## hexagonal indium phosphide (#186), under 10 GPa
PBE0@PBE results
calculated minimum vertical band gap: 2.844 eV
experimental value: InP (P63mc): band gap 1.42 eV (nanostructure, 300 K, photoluminescence)

## tetragonal Zr<sub>2</sub>SrCaO<sub>6</sub> (#123)
MACE-MPA-0+D3(BJ) (machine-learned potential) results
average volume per atom: 14.4 Å3/atom

## monoclinic AlInS<sub>3</sub> (#8)
r2SCAN results
average first-shell bond length around the S site: 2.398 Å

## trigonal bismuth scandate (#156)
PBE results
ρ<sub>calc</sub>: 7.271 g/cc
average nearest-neighbour interatomic distance: 2.224 Å
a-axis lattice constant: 3.588 Å
unit-cell parameter c: 6.186 Å
mean distance d<sub>avg</sub> of the 7 nearest atoms from the Bi site: 2.483 Å

## In2SeS (R3m), +0.75% biaxial strain in the (0001) plane
PBE+D3(BJ) results
average volume per atom: 28.0 Å3/atom

## trigonal Ti<sub>2</sub>HfC<sub>3</sub> (#164)
PBE results
formation energy: -0.89 eV per atom

## RbZn4As3 (P4/mmm), -1.6% uniaxial strain along [110]
PBEsol+D3(BJ) results
strain energy E<sub>s</sub>: 0.836 meV per atom
uniaxial stress (tension positive): -0.715 GPa

## monoclinic GaIn<sub>3</sub>Cu<sub>4</sub>O<sub>8</sub> (#10)
LDA results
CBM effective mass: 0.44 m_e